First-principles data

| compound | space group | system | lab value | method | remark | result |
|---|---|---|---|---|---|---|
| Y2HfTi3Ir4 | #21 | - | - | OFR2 | - | mean atomic volume 19.5 Å3/atom |
| TaVPd2Si4 | #123 | - | - | DFT-LDA | - | mean atomic volume 13.4 Å3/atom |
| B4AsP3 | #8 | - | - | HISS | - | mean atomic volume 11.9 Å3/atom |
| TaVCN | #44 | - | - | GGA-PBEsol | - | polycrystalline Poisson's ratio ν (Hill average) 0.229; polycrystalline longitudinal elastic wave velocity vl 7.498 km/s; transverse sound velocity vt of the polycrystalline aggregate 4.447 km/s; Debye characteristic temperature from elastic data 684.4 K |
| Be2Cd2SeTe3 | #38 | - | - | GGA-PBEsol | - | transverse sound velocity vt of the polycrystalline aggregate 2.030 km/s; Debye characteristic temperature from elastic data 227.5 K |
| Al2O3 | #194 | lattice fixed to that of Ga2O3 | unstrained Al2O3 (sapphire, R-3c): refractive index 1.77 (visible) | HSE06+BSE | - | n(589 nm) with excitonic effects 1.789 |
| Rb2TiCl2I4 | C2/m | - | - | GGA-PBEsol | doubtful | ε∞ (isotropic average) 5.567; polarization-averaged long-wavelength refractive index 2.360 |
| Sc4TiO8 | #12 | - | - | MACE-MPA-0 (machine-learned potential) | - | mean atomic volume 12.6 Å3/atom |
| HfPtSi | #216 | - | - | GGA-PBEsol | - | polycrystalline longitudinal elastic wave velocity vl 4.738 km/s; transverse sound velocity vt of the polycrystalline aggregate 2.426 km/s; Debye characteristic temperature from elastic data 306.9 K |
| YTi2Ir2 | #69 | - | - | HISS | - | computed VBM–CBM gap 0.00 eV |
| GeSi5 | I-4m2 | - | - | r²SCAN | - | wavenumber of the lowest-lying optical phonon at the Brillouin zone centre (negative if imaginary) 117.8 cm-1; κl,avg (300 K) 68.75 W m⁻¹ K⁻¹; κph(300 K) perpendicular to the c axis 74.43 W m⁻¹ K⁻¹; orientation-averaged phonon thermal conductivity at 300 K for isotopically pure material 76.78 W m⁻¹ K⁻¹ |
| NbV2S3 | R32 | - | - | PET-OMAD-S (machine-learned potential) | - | enthalpy of formation -1.04 eV per atom |
| ZrSHCl | R3m | +1.2% uniaxial strain along [1-100] | - | rVV10 | - | computed smallest direct gap 2.113 eV |
| LaHgSi | #109 | - | - | PET-OMAD-S (machine-learned potential) | - | mean atomic volume 23.9 Å3/atom |
| Na3GaP2O8 | #12 | - | - | BLYP | doubtful: it includes the strain energy of another functional's geometry | enthalpy of formation -2.20 eV per atom |
| BeZnSn2P2As2 | P1 | - | - | HSE | - | computed VBM–CBM gap 1.50 eV |
| Ca2ZnNi2 | #12 | - | - | PBEsol+SOC | - | computed VBM–CBM gap 0.00 eV |
| CuSc2ZrO | #123 | - | - | r²SCAN | - | enthalpy of formation -1.31 eV per atom |
| Zn3S2Se | P-4m2 | - | - | RS-DDH | - | computed smallest direct gap 3.042 eV |
| L12 Ni3Al | - | ε_[001] = -1%, uniaxial | - | vdW-DF2 | - | wavenumber of the lowest-lying optical phonon at the Brillouin zone centre (negative if imaginary) 169.3 cm-1 |
| Ga2S3 | #12 | - | Ga2S3 (monoclinic, Cc): band gap 3.05 eV (single crystal, 300 K, thermoreflectance) | rVV10 | - | computed VBM–CBM gap 0.79 eV |
| Sc2CF2 | R-3m | - | - | vdW-DF2 | - | elastic modulus C33 55.57 GPa; elastic modulus C44 11.46 GPa; polycrystalline Poisson's ratio ν (Hill average) 0.257 |
| fct CoPt | - | ε_[001] = +2%, uniaxial | unstrained CoPt (P4/mmm): volume 13.34 Å³/atom (diffraction) | revTPSS | - | mean atomic volume 13.1 Å3/atom |
| wurtzite BeTe | - | (11-20) biaxial strain, ε = +0.75% | unstrained BeTe (F-43m): band gap 2.8 eV (indirect) | HSE | - | computed VBM–CBM gap 2.86 eV |
| MoRh5 | #189 | - | - | GGA-PBEsol | - | wavenumber of the lowest-lying optical phonon at the Brillouin zone centre (negative if imaginary) 156.6 cm-1; phonon contribution to the basal-plane electrical resistivity at 300 K 19.10 μΩ-cm; c-axis ρe-ph at 300 K 11.46 μΩ-cm; electron-phonon coupling constant λ 0.363; electronic mean free path at T = 300 K 5.644 nm |
| Al3GaSb3P | #160 | - | - | PET-OMat-S (machine-learned potential) | - | polycrystalline longitudinal elastic wave velocity vl 4.804 km/s; transverse sound velocity vt of the polycrystalline aggregate 2.743 km/s; Debye characteristic temperature from elastic data 300.2 K |
| Pb3CdSe2Te2 | R3m | - | - | PBEsol+SOC | - | computed VBM–CBM gap 0.41 eV |
| LiAuH2 | #166 | - | - | PET-MAD-S 1.6 (machine-learned potential) | - | elastic modulus C44 14.07 GPa; polycrystalline Poisson's ratio ν (Hill average) 0.296; polycrystalline longitudinal elastic wave velocity vl 2.739 km/s; transverse sound velocity vt of the polycrystalline aggregate 1.475 km/s; Debye characteristic temperature from elastic data 223.0 K |
| CaInAlSe4 | #82 | - | - | HSE | - | computed VBM–CBM gap 3.29 eV |
| ZrTeS4 | C2/m | - | - | PET-OMAD-S+D3(BJ) (machine-learned potential) | - | wavenumber of the lowest-lying optical phonon at the Brillouin zone centre (negative if imaginary) 59.31 cm-1 |
| CuCoS2 | P21/m | - | - | LDA+U | doubtful: the gap is so narrow that the bands may be inverted | me* 0.44 m₀ |
| ordered Nb4Mo0.5W0.5 | #2 | - | - | r²SCAN | - | mean atomic volume 17.5 Å3/atom |